Simulation summary

## CuHgSeI (Pc)
r2SCAN+rVV10 results
density: 7.28 g/cm^3
energy of cohesion: 2.42 eV/atom

## LaNi3Be2 (P6/mmm)
r2SCAN results
compression modulus: 129 GPa

## ThPtC6 (P-3m1)
r2SCAN results
mean atomic volume: 12.4 Å³ per atom

## LaY3S6 (P21/m)
r2SCAN results
compression modulus: 75 GPa

## MnVO3 (Cc)
r2SCAN+U results
density: 4.93 g/cm^3
decomposition energy (negative if stable): 64 meV/atom

## SiPN (Pm)
HSEsol results
calculated direct band gap: 2.62 eV
density: 2.92 g/cm^3

## PrFe2Si2 (I4/mmm), compare: elements
RPBE results
remark: 4f levels left out
bandgap computed using the RPBE functional: 0.00 eV

## rock-salt SrO (Fm-3m)
HSEsol results
mean atomic volume: 16.6 Å³ per atom
lab value: volume = 17.01 Å³/atom (diffraction)

## Sc4N2S3 (Pnna)
r2SCAN results
mean atomic volume: 17.2 Å³ per atom

## BaCu4As2 (R-3m)
r2SCAN results
density: 7.18 g/cm^3
decomposition energy (negative if stable): 47 meV/atom
energy of cohesion: 3.73 eV/atom
electronic DOS g(E_F): 0.223 per eV per atom

## Cs4BaAs2 (C2/c)
PBE results
mean atomic volume: 50.9 Å³ per atom

## PtBi2 (C2/m)
r2SCAN+rVV10 results
total magnetic moment per atom: 0.00 μB/atom